First-principles data

| Crystal | Symmetry | Case | Functional | Remark | Result | experiment |
|---|---|---|---|---|---|---|
| GaAl2MoTe6 | C2 | - | r²SCAN+rVV10 | - | calculated smallest direct band-gap energy E_g,dir 0.69 eV | - |
| MnFeCo2 | Fm-3m | (1 0 0)-oriented surface | DFT (r2SCAN) | - | γ_surf 2.60 J/m2 | - |
| NbCrC | P4/nmm | - | DFT (r2SCAN) | - | magnetic moment per atom 0.00 μB per atom | - |
| VSb2 | I4/mcm | - | DFT (r2SCAN) | - | cell volume per atom 21.4 A^3/atom | volume 20.18 Å³/atom (293 K, diffraction) |
| GdRuO4 | Pc | (010) surface | DFT (r2SCAN) | - | work function φ 5.26 eV | - |
| La2ScAlO6 | P21/c | - | hybrid DFT (HSE06) | - | calculated E_g 5.91 eV | - |
| Ni3Sc2O6 | C2/m | - | r²SCAN+U | - | calculated E_g 3.75 eV | - |
| PtSiS3 | Pmma | - | r²SCAN+rVV10 | - | E_form -0.62 eV atom⁻¹ | - |
| La2Sc3Ni5 | Cmcm | - | DFT (r2SCAN) | - | cell volume per atom 18.7 A^3/atom | - |
| LaRuF7 | P21/c | - | r²SCAN+rVV10 | the magnetic order is undecided | largest local moment 1.16 μ_B; volume magnetization μ_0M 0.19 T; lowest energy among non-FM spin configurations, referenced to FM 0.0 meV per magnetic atom | - |
| GdIn3O6 | P21/c | - | DFT (r2SCAN) | the magnetic order is undecided | largest local moment 6.88 μ_B | - |
| HfFeCu2 | R3m | - | DFT (r2SCAN) | - | cell volume per atom 13.9 A^3/atom | - |